rhombohedral SrAl2ZrO6 (R32, #155), external pressure of 12 GPa / PBEsol / cell volume per atom 9.6 A^3/atom
TiCoNi2 (Amm2) / PBE / cell volume per atom 11.6 A^3/atom
hexagonal SnMoTe4 (P-6m2, #187) / rev-vdW-DF2 / cell volume per atom 28.0 A^3/atom
trigonal Al2Pb (P-3m1, #164) / PBEsol+D3(BJ) / cell volume per atom 21.0 A^3/atom
BaAlSn (P-6m2) / vdW-DF2 / cell volume per atom 35.6 A^3/atom
monoclinic LaTaO4, +1% strain applied along the [010] axis / r2SCAN / cell volume per atom 13.7 A^3/atom [measured: unstrained LaTaO4 (P21/c): volume = 13.58 Å³/atom (diffraction)]
tetragonal LiPdGa2 (P4/mmm, #123), P4/mmm-type order, 67% pairs of dissimilar atoms / PBEsol / cell volume per atom 14.2 A^3/atom [measured: LiPdGa2 (Fm-3m): volume = 13.87 Å³/atom (diffraction)]
cubic BaSrZr2O6 (Fm-3m, #225), biaxially strained by -2.4% in the (001) plane / rigid-ion Morse (force field) / cell volume per atom 14.0 A^3/atom
cubic CsOs2O6 (Fd-3m, #227), +2% strain applied along the [001] axis / SevenNet-0 (machine-learned potential) / cell volume per atom 15.2 A^3/atom
tetragonal LaEuP2O8 (I-4m2, #119), biaxially strained by +1% in the (110) plane / PET-OMat-S (machine-learned potential) / cell volume per atom 13.8 A^3/atom
monoclinic HfTa2C3 (P2_1/m, #11) / r2SCAN / cell volume per atom 11.5 A^3/atom
TaGeSi (I4mm), -0.75% biaxial strain in the (001) plane / PBE / cell volume per atom 15.4 A^3/atom
reidite-type HfSiO4 / PBE / cell volume per atom 9.8 A^3/atom [measured: HfSiO4 (I41/amd): volume = 10.73 Å³/atom (diffraction)]
orthorhombic SrSc2TiO6 (Pmc2_1, #26) / MACE-MPA-0 (machine-learned potential) / cell volume per atom 12.5 A^3/atom
PbSnSTe (R3m), at 1 GPa / PET-OMAD-S (machine-learned potential) / cell volume per atom 27.7 A^3/atom
orthorhombic Cd4SSeTe2 (Pmm2, #25) / rVV10 / cell volume per atom 27.0 A^3/atom
tetragonal HfO2 (P4_2/nmc, #137), biaxially strained by -3.6% in the (100) plane / PET-MAD-S 1.6 (machine-learned potential) / cell volume per atom 10.6 A^3/atom [measured: unstrained HfO2 (P21/c): volume = 11.53 Å³/atom (diffraction)]
wurtzite AlN / PBE+D3(BJ) / cell volume per atom 10.5 A^3/atom [measured: volume = 10.43 Å³/atom (diffraction)]
orthorhombic Sc2InAlN4 (Cmmm, #65) / LDA / cell volume per atom 10.6 A^3/atom
monoclinic Sc5GaN6 (P2/m, #10) / PBEsol / cell volume per atom 10.9 A^3/atom
tetragonal Zr2Ag (I4/mmm, #139) / MACE-MPA-0 (machine-learned potential) / cell volume per atom 21.5 A^3/atom [measured: volume = 21.08 Å³/atom (diffraction)]
Ga5AlP2As4 (R3), at 6 GPa / PBEsol / cell volume per atom 20.4 A^3/atom
Tl3AsSe3 (R3m) / WC / cell volume per atom 27.6 A^3/atom [measured: volume = 28.50 Å³/atom (diffraction)]
trigonal ordered Hg0.5Zn0.5Se (P3m1, #156), +1% strain applied along the [0001] axis / Stillinger-Weber (force field) / cell volume per atom 25.4 A^3/atom
Li2PdGa (F-43m) / vdW-DF2 / cell volume per atom 15.6 A^3/atom
fluorite-type Al2Cu, biaxially strained by -3% in the (001) plane / PBE / cell volume per atom 15.6 A^3/atom [measured: unstrained Al2Cu (I4/mcm): volume = 14.96 Å³/atom (diffraction)]
TaSiC2 (R3m) / PBEsol / cell volume per atom 12.2 A^3/atom
cubic inverse perovskite Ca3GeO / revPBE+D3(BJ) / cell volume per atom 20.3 A^3/atom [measured: volume = 21.14 Å³/atom (diffraction)]
hexagonal RhCo2 (P-6m2, #187), +1% strain applied along the [0001] axis / MACE-MPA-0 (machine-learned potential) / cell volume per atom 12.4 A^3/atom
beta-LiAl (Fd-3m), +0.75% biaxial strain in the (001) plane / revPBE / cell volume per atom 16.5 A^3/atom
trigonal MoSiC2 (P3m1, #156), biaxially strained by +0.8% in the (10-10) plane / LDA / cell volume per atom 11.2 A^3/atom
3R-MoS2 (R3m, #160), external pressure of 1 GPa / PBE+D3(BJ) / cell volume per atom 16.8 A^3/atom [measured: MoS2 (R3m) at ambient pressure: volume = 17.73 Å³/atom (diffraction)]